Calculated properties

## Pt6MnLi5 (Immm)
HSE06 results
remark: not the ground state
V/N: 13.9 Å³/atom

## FeGa3 (P42/mnm)
PET-OMat-S (machine-learned potential) results
V/N: 16.1 Å³/atom
lab value: volume = 16.07 Å³/atom (diffraction)

## Sn2AlCo2 (P-3m1), +2% isotropic strain within the (10-10) plane
PBEsol results
V/N: 16.1 Å³/atom

## ordered InAs0.5P0.5 (Pmn21)
r2SCAN results
V/N: 27.1 Å³/atom

## 413 MAX phase AlTi4N3, +3% isotropic strain within the (10-10) plane
optPBE-vdW results
V/N: 12.0 Å³/atom
lab value: unstrained AlTi4N3 (P63/mmc): volume = 11.33 Å³/atom (diffraction)

## Sn4ZnPt3La2 (P-4m2), -1.5% isotropic strain within the (001) plane
PBEsol results
V/N: 22.1 Å³/atom

## In3Cs3P2 (R-3m)
PBEsol results
V/N: 31.9 Å³/atom

## Sr2NiTaO6 (Fm-3m), spins ferromagnetic
PBEsol results
V/N: 11.9 Å³/atom

## NiPtCo4 (P-6m2)
PBEsol results
V/N: 11.4 Å³/atom

## TlCs3F6 (I4/mmm)
LDA results
V/N: 22.0 Å³/atom
lab value: volume = 22.22 Å³/atom (diffraction)

## Na3BrI2 (P1), ordered P1 structure with 50% unlike-atom pairs
MACE-MPA-0 (machine-learned potential) results
V/N: 42.5 Å³/atom

## ordered LaRhSi0.5Ge0.5N (Imma)
PBEsol results
V/N: 16.5 Å³/atom

## ZnAl2SnN4 (I-42m)
PBEsol results
V/N: 11.8 Å³/atom

## C16H12Se2 (P21)
SevenNet-l3i5+D3(BJ) (machine-learned potential) results
V/N: 10.8 Å³/atom

## TiAl3-type Pd3Ta, uniaxial [100] strain of +0.8%
SevenNet-l3i5 (machine-learned potential) results
V/N: 15.7 Å³/atom
lab value: unstrained Pd3Ta (I4/mmm): volume = 15.01 Å³/atom (diffraction)

## ordered AgAlS1.5Te0.5 (C2)
r2SCAN results
V/N: 23.3 Å³/atom